{"formula": "Y₄Ag₃AuTe₂", "sg": "Imm2", "xc": "HSE", "E_f [eV per atom]": -0.77}
{"formula": "AgCuGa₂Te₃S", "sg": "Cm", "xc": "BEEF-vdW", "wavenumber of the lowest-lying optical phonon at the Brillouin zone centre (negative if imaginary) [cm^-1]": 37.91}
{"formula": "ZnGaAsS", "sg": "R3m", "case": "+2.25% biaxial strain in the (0001) plane", "xc": "DD-RSH-CAM", "calculated E_gap [eV]": 1.93}
{"formula": "Ti₃GeO₈", "sg": "Pmmm", "xc": "r²SCAN+SOC", "volume per atom [Å3/atom]": 10.2}
{"formula": "PbGeCl2I2", "sg": "P-1", "xc": "rVV10", "ρ [g/cc]": 4.903, "⟨dNN⟩ [Å]": 2.758, "a-axis length [Å]": 6.414, "b lattice parameter [Å]": 8.727, "unit cell dimension c [Å]": 8.798, "average of the 5 shortest interatomic distances from the Ge site [Å]": 2.839}
{"formula": "ScPtNiSn", "sg": "F4̄3m", "xc": "GGA-PBEsol", "elastic constant C44 [GPa]": 65.14, "direction-averaged Drude plasma frequency [eV]": 4.506, "product of resistivity and electron mean free path, averaged over directions [10⁻¹⁶ Ω m²]": 11.72, "ν_VRH": 0.411}
{"formula": "VMn₃Sn₂C₂", "sg": "P3m1", "case": "in the unit cell of VMn₃Ga₂C₂", "xc": "r²SCAN", "average DOS within approximately ±0.2 eV of the Fermi level [states/eV per atom]": 0.404, "spin polarization ratio near the Fermi energy [%]": -73.77, "maximum local spin moment [Bohr magnetons]": 2.231}
{"formula": "LaPtBiO₆", "sg": "P312", "xc": "r²SCAN", "ρ [g/cc]": 8.056, "⟨dNN⟩ [Å]": 2.066, "a-axis length [Å]": 5.424, "unit cell dimension c [Å]": 5.169, "average of the 6 shortest interatomic distances from the Bi site [Å]": 2.134}
{"formula": "LuIrSi3", "sg": "I4mm", "xc": "PET-OMat-S (machine-learned potential)", "Voigt–Reuss–Hill shear modulus [GPa]": 44.78, "isotropic Young's modulus in the Voigt–Reuss–Hill (VRH) scheme [GPa]": 120.7, "elastic constant C11 [GPa]": 163.5, "elastic constant C12 [GPa]": 112.3, "elastic constant C13 [GPa]": 102.6, "elastic constant C33 [GPa]": 236.7}
{"formula": "YRhC₂", "sg": "Amm2", "case": "+1% [010] uniaxial strain", "xc": "PBEsol+DMFT", "largest screened d-shell local moment in the paramagnetic phase [Bohr magnetons]": 0.000, "max. d-shell μ_inst [Bohr magnetons]": 1.250, "quasiparticle mass enhancement": 1.047}
{"formula": "FeCo₃Pd₂", "sg": "P2/m", "xc": "HISS", "remark": "doubtful: the cell isn't fully relaxed", "calculated E_gap [eV]": 0.00}
{"formula": "K₂FeGeTe₄", "sg": "I4̄2m", "case": "-1% [001] uniaxial strain", "xc": "mTASK", "net magnetic moment μ [μB/atom]": 0.50}
{"formula": "Ba₄SSe₃", "sg": "P4/mmm", "xc": "GGA-PBEsol", "static k value": 14.5}
{"formula": "Zr3HfN4", "sg": "Pmm2", "xc": "r²SCAN+D3(BJ)-ATM", "E_f [eV per atom]": -1.95}
{"formula": "SrSnTe₂", "sg": "R3̄m", "xc": "GGA-PBEsol", "remark": "without LO-TO splitting", "highest optical phonon frequency at Γ [cm^-1]": 134}
{"formula": "BaBiBS4", "sg": "C2/m", "observed": "band gap = 2.34 eV (experimental value quoted from Geng et al.)", "xc": "B3PW91", "calculated E_gap [eV]": 3.21}
{"formula": "CdHg₅Se₂Te₄", "sg": "Cm", "case": "under an applied pressure of 2 GPa", "xc": "MACE-MPA-0 (machine-learned potential)", "volume per atom [Å3/atom]": 33.2}
{"formula": "MgYNi₂P₂", "sg": "P3̄m1", "xc": "r²SCAN", "E_f [eV per atom]": -0.99}
{"formula": "LaScCu2O4", "sg": "P-3m1", "xc": "r²SCAN+rVV10", "remark": "doubtful: it includes the strain energy of another functional's geometry", "E_f [eV per atom]": -2.46}
{"formula": "Sr₂SnPbSi", "sg": "Pm", "xc": "optB88-vdW", "volume per atom [Å3/atom]": 32.4}
{"formula": "MgZn4SeTe4", "sg": "Imm2", "case": "on the lattice of CdZn4SeTe4", "xc": "r²SCAN", "remark": "without LO-TO splitting", "highest optical phonon frequency at Γ [cm^-1]": 268}
{"formula": "CaLaIn4", "sg": "Imm2", "case": "-3% uniaxial strain along [100]", "xc": "GGA-PBEsol", "average DOS within approximately ±0.2 eV of the Fermi level [states/eV per atom]": 0.540, "energy difference ΔE with respect to the unstrained lattice [meV atom⁻¹]": 5.173, "uniaxial tensile stress (negative in compression) [GPa]": -2.069}
{"formula": "Co₄Ni", "sg": "Immm", "case": "biaxially strained by +2.4% in the (100) plane", "xc": "MEAM (force field)", "volume per atom [Å3/atom]": 11.4}
{"formula": "Zr₆N₂O", "sg": "P3̄1m", "xc": "rMS-RPBEl", "volume per atom [Å3/atom]": 16.4}
{"formula": "MoIr₂Al", "sg": "P4/mmm", "xc": "AM05", "E_f [eV per atom]": -0.63}
{"formula": "Nb₂Hf₂GeSi", "sg": "P4mm", "xc": "GGA-PBEsol", "elastic constant C33 [GPa]": 323.2, "elastic constant C44 [GPa]": 61.10, "ν_VRH": 0.355}
{"formula": "CrIr₂", "sg": "C2/m", "xc": "LDA", "net magnetic moment μ [μB/atom]": 0.00}
{"formula": "SiTe2", "sg": "I-42d", "case": "-1.6% uniaxial strain along [001]", "xc": "r²SCAN", "volume per atom [Å3/atom]": 34.6}
{"formula": "Li₂CuP", "sg": "F4̄3m", "xc": "HSE", "remark": "doubtful: it includes the strain energy of another functional's geometry", "E_f [eV per atom]": -0.58}
{"formula": "MgNbN2", "sg": "R-3m", "xc": "TM", "calculated E_gap [eV]": 0.00}
{"formula": "Pd₃Cd", "sg": "R3̄m", "xc": "r²SCAN", "a-axis length [Å]": 5.641, "unit cell dimension c [Å]": 6.903, "ρ [g/cc]": 11.30, "⟨dNN⟩ [Å]": 2.819, "average distance from Cd to its 12 nearest neighbors [Å]": 2.820}
{"formula": "ZrAgAu₄", "sg": "F4̄3m", "xc": "LDA", "average DOS within approximately ±0.2 eV of the Fermi level [states/eV per atom]": 0.560}